vdW-DF-cx predicts that potassium aluminum hydride (K₂AlH₅) [P4/mmm] has an elastic constant C13 of 10.36 GPa, an elastic constant C33 of 68.19 GPa, an elastic constant C44 of 18.18 GPa, a νH of 0.200, a longitudinal sound speed in the polycrystalline material of 5.387 km/s and a polycrystalline transverse sound velocity of 3.298 km/s.
As measured, KCdN3O6 (R3) has a volume of 13.80 Å³/atom (diffraction). BEEF-vdW predicts that KCdN₃O₆ [R3] has a volume of 14.9 Å^3/atom.
MACE-MPA-0 (machine-learned potential) gives TiWCo₅IrAl₄ [Pmmm] (remark: without LO-TO splitting) a highest-frequency Γ mode without LO–TO splitting of 341 cm^-1.
SG4 gives the Y-Pd-Au compound YPdAu₄ [F4̄3m] a ΔEf of -0.47 eV/atom.
PET-OMat-S (machine-learned potential) gives the Ti-Mo-Co-Al compound Ti₃MoCoAl₅ [P4mm] a wavenumber of the lowest-lying optical phonon at the Brillouin zone centre (negative if imaginary) of 71.35 cm^-1.
PBEsol predicts that Fe₂CuCo₂NiGa₂ [P4̄m2] has an incompressibility of 189 GPa.
PBEsol gives gold manganese telluride (Au₄MnTe₄) [I4̄2m] a ΔEf of 0.02 eV/atom.
HSE06 predicts that the Ca-Co compound Ca₈Co [Fm3̄m] has a Hill shear modulus of 8.56 GPa, a Young's modulus (Voigt–Reuss–Hill average) of 22.13 GPa, an elastic constant C11 of 23.99 GPa, an elastic constant C12 of 14.63 GPa, an elastic constant C44 of 12.82 GPa and a νH of 0.292.
r2SCAN+SOC gives HfZrCu2Ga2 [P-6m2] (+1% uniaxial strain along [0001]) a volume of 16.3 Å^3/atom.
r2SCAN predicts that In2O [P-3m1] has a density of states within about 0.2 eV of the Fermi energy of 0.184 states/eV per atom, a mean Fermi speed of 6.832 10⁵ m/s, an elastic constant C11 of 74.60 GPa, an elastic constant C12 of 32.69 GPa, an elastic constant C13 of 7.68 GPa and an elastic constant C33 of 31.60 GPa.
HSE06+D3 gives C₄H₁₁NO₂S [Pmn2₁] (shear strain of +2.25% between the [100] and [001] directions) an effective mass of electrons of 1.02 m_0.
r2SCAN gives Zr₆CBi [R3̄] an incompressibility of 109 GPa.
In the lab, PtS (P42/mmc) shows a volume of 18.36 Å³/atom (diffraction). PBEsol predicts that tetragonal platinous sulfide has a volume of 18.3 Å^3/atom.
PBEsol predicts that ordered Cd₀.₈Mg₀.₂S₀.₂Te₀.₈ [R3m] has an effective mass of electrons of 0.09 m_0.
r2SCAN predicts that iridium indium oxide (IrIn₆O₁₂) [R3̄] ([0001] axis strained uniaxially by +1%) has a strain energy of 0.631 meV per atom and an applied uniaxial stress (σ > 0 for tension) of 1.826 GPa.
LDA gives the U-Ru-Ga compound URuGa₅ [P4/mmm] a maximum site-projected spin moment of 1.398 Bohr magnetons.